Computed values

According to PBE, PbSnNSb (P3m1) has an E_form of 0.20 eV/atom. According to PBEsol, orthorhombic ordered Sn₀.₅Ge₀.₅O₂ (Pmn2₁) has a calculated min. direct gap of 0.974 eV. At the PBEsol level, Y2Pd2BiSb (R3m) (on the lattice of Y2Ni2BiSb) (remark: doubtful: the gap is so narrow that the bands may be inverted) shows an electron band mass of 0.59 m_e. At the PET-OMat-S (machine-learned potential) level, orthorhombic CuMgSSe (Pmm2) shows a frequency of the lowest Γ-point optical mode (negative values denote imaginary frequencies) of 75.97 cm⁻¹. At the MACE-MPA-0 (machine-learned potential) level, tetragonal MnTe₂Zn (P-4m2) ((001) biaxial strain, ε = +1.5%) shows a V/N of 31.6 Å3/atom. At the LDA level, orthorhombic CuF₄P (Cmmm) (at 12 GPa) shows an average DOS within approximately ±0.2 eV of the Fermi level of 0.491 states/eV per atom and a largest single-site spin moment (m_max) of 0.000 μB. According to PET-OMat-S+D3(BJ) (machine-learned potential), trigonal ordered In₀.₅Ga₀.₅Sb (P3m1) has a frequency of the lowest Γ-point optical mode (negative values denote imaginary frequencies) of 26.45 cm⁻¹. According to SCAN, tetragonal CoNiSnZn (P4mm) ((001) in-plane biaxial strain of +2.4%, no out-of-plane cell relaxation) has a magnetization M of 0.37 μ_B/atom. At the PBE+D3(BJ) level, Ta2PdS6 (C2/m) (+3% uniaxial strain along [010], other dimensions held) shows an average DOS within approximately ±0.2 eV of the Fermi level of 0.094 states/eV per atom, a strain-induced change in total energy of 9.039 meV atom⁻¹ and a uniaxial stress σ (positive in tension) of 5.295 GPa. When GaP (F-43m) is measured, the volume is 20.24 Å³/atom (diffraction). According to PBE+D3, zinc blende GaP has a V/N of 20.8 Å3/atom. According to SevenNet-0 (machine-learned potential), monoclinic ordered PbS₀.₅Te₀.₅ (C2/m) (C2/m ordered phase) has a V/N of 31.2 Å3/atom. At the PBEsol level, SbScAl2O6 (R3) shows a V/N of 10.3 Å3/atom.